First-principles data

Q: What does r²SCAN+rVV10 give for Sc5Hf5Ge6 [Amm2]?
A: The shear modulus is 77 GPa and the Young modulus is 189 GPa.

Q: What does HSE06 give for Fe<sub>2</sub>RbP<sub>2</sub> [I4/mmm]?
A: The calculated smallest direct gap is 1.54 eV.

Q: What does r2SCAN give for a (0 0 1) slab of Mn<sub>4</sub>BaNaAs<sub>4</sub> [P4/mmm]?
A: The surface formation energy is 0.3 J/m².

Q: What does r2SCAN give for NiGdO<sub>2</sub> [P2<sub>1</sub>/m] (remark: the magnetic order is undecided)?
A: The maximum local magnetic moment is 6.85 μB, the magnetization is 1.12 T and the E(lowest non-FM order) − E(FM) is -8 meV per magnetic atom.

Q: What does r2SCAN give for a (0 0 1) slab of Sn<sub>2</sub>InNa [P2<sub>1</sub>2<sub>1</sub>2<sub>1</sub>]?
A: The surface formation energy is 0.4 J/m².

Q: What does HSE06 give for Pb7Ni8GeI8O48 [P1] (remark: the magnetic order is undecided)?
A: The magnetic moment is 0.1 Bohr magnetons per atom.

Q: What does r2SCAN give for Li₆Er(BO₃)₃ [P2₁/c]?
A: The shear modulus is 45 GPa and the Young modulus is 115 GPa.

Task: estimate the HSEsol result for Mg8Cd16TeSe16S7 [Pm].
Answer: atomic volume 26 Å³/atom

Q: What does r2SCAN give for orthorhombic BiF<sub>3</sub>?
A: The mass per unit volume is 7.94 g cm⁻³ and the cohesion energy is 3.84 eV atom⁻¹.
When BiF3 (phase not stated) is measured, the density is 7.9 g/cm³ and the cohesive energy is 3.47 eV per atom (heats of formation).

Q: What does r²SCAN0 give for Ca24Mg7CdO32 [Fmmm]?
A: The magnetic moment is 0.0 Bohr magnetons per atom.

Task: estimate the r2SCAN result for YF<sub>3</sub> [Immm].
Answer: atomic volume 15 Å³/atom
Measurements on YF3 (Pnma) find a volume of 11.96 Å³/atom (diffraction).

Task: estimate the r2SCAN result for the (001) surface of Mn3Fe [Pmmm].
Answer: surface formation energy 1.7 J/m²

Task: estimate the PBEsol result for Al<sub>2</sub>Y<sub>4</sub>N [I4/mmm].
Answer: magnetic moment 0.0 Bohr magnetons per atom

Q: What does HSE06 give for Rb2Se5 [P212121]?
A: The calculated energy band gap is 1.6 eV.

Q: What does r²SCAN+rVV10 give for Bi<sub>2</sub>Mg<sub>2</sub>Ca [P-3m1]?
A: The mass per unit volume is 5.68 g cm⁻³, the energy relative to competing phases is -94 meV/atom and the cohesion energy is 2.88 eV atom⁻¹.
As measured, it has a density of 5.8 g/cm³ (Al2CaSi2 type, direct density measurement).

Q: What does r2SCAN give for Cu<sub>3</sub>La [Cmcm]?
A: The atomic volume is 18 Å³/atom.

Q: What does r2SCAN give for ZnAg<sub>2</sub>GeTe<sub>4</sub> [I-4] (face: (0 0 1))?
A: The (001) surface energy (lowest-energy termination) is 0.314 J/m².

Task: estimate the r2SCAN result for a (1 0 1) slab of CoFeSi [Pnma].
Answer: surface formation energy 1.8 J/m²

Q: What does r²SCAN+U give for a (1 0 1) slab of BiNiO<sub>5</sub>As [P2<sub>1</sub>/c]?
A: The surface formation energy is 0.7 J/m².

Task: estimate the the study of adsorption in BEEF-vdW (on RPBE's structures) result for a (0 0 1) slab of Co<sub>9</sub>Si<sub>4</sub> [I4/mcm].
Answer: BEEF-vdW ensemble spread of the H* binding energy 0.08 eV, BEEF-vdW ensemble spread of the S* binding energy 0.15 eV and Bayesian error estimate (BEEF-vdW) for the difference in hydrogen and sulfur adsorption energies 0.16 eV

Q: What does r2SCAN give for PuMg<sub>3</sub>N<sub>4</sub> [P2/c]?
A: The atomic volume is 11 Å³/atom.

Q: What does r²SCAN+rVV10 give for a (0 1 0) slab of GeTe<sub>3</sub> [Pmm2]?
A: The work function Φ is 4.4 eV.

Task: estimate the r2SCAN result for Ta<sub>4</sub>Sr<sub>5</sub>O<sub>15</sub> [P-3m1].
Answer: magnetic moment 0.0 Bohr magnetons per atom

Task: estimate the PBEsol result for AgHf₂₃N₁₂ [Pmm2].
Answer: magnetic moment 0.0 Bohr magnetons per atom